Task: estimate the PBEsol result for Na₅NiSC₂ (P4/mmm) (on the lattice of Na5NiSO2).
Answer: largest spin moment on one atom 0.246 μB

Q: What does r2SCAN give for B1 common salt (at 3 GPa)?
A: The lattice constant a is 5.425 Å, the density is 2.432 g/cm³, the mean distance to the nearest neighbour is 2.712 Å, the shortest distance from Na to its first shell of neighbours is 2.712 Å, the longest distance from Na to its first shell of neighbours is 2.712 Å and the change in volume is -8.421 %.
Measurements on NaCl (Fm-3m) at ambient pressure find a = 5.64 Å (298 K). Measurements on NaCl (halite, Fm-3m) at ambient pressure find a density of 2.16 g/cm³ (298 K).

Task: estimate the PET-OMat-S (machine-learned potential) result for indium gallium zinc oxide (R3m) (+2.4% biaxial strain in the (0001) plane, other dimensions held).
Answer: lowest optical phonon at the zone centre (negative if imaginary) 86.81 cm⁻¹

Task: estimate the PBE0@PBE result for a sheet of WSSe (+1.6% biaxial strain in its plane) (remark: doubtful).
Answer: ionization energy 6.39 eV

Task: estimate the r2SCAN result for YSc2In2N5 (Imm2).
Answer: mean electron mass 0.33 m_e

Q: What does PBE0 give for zinc silicon nitride (P3m1)?
A: The calculated smallest direct gap is 2.927 eV.

Task: estimate the r2SCAN result for TiNbRu4Al2 (R-3m) (-1% biaxial strain in the (0001) plane).
Answer: strain normal to the (0001) plane 0.885 %

Q: What does r²SCAN+D3(BJ) give for 8H-carborundum (P6₃mc) (-4.5% uniaxial strain along [0001], other dimensions held)?
A: The mean electron mass is 0.38 m_e.
In experiments on unstrained SiC (α, wurtzite, P63mc), the electron mass is 0.6 m_e.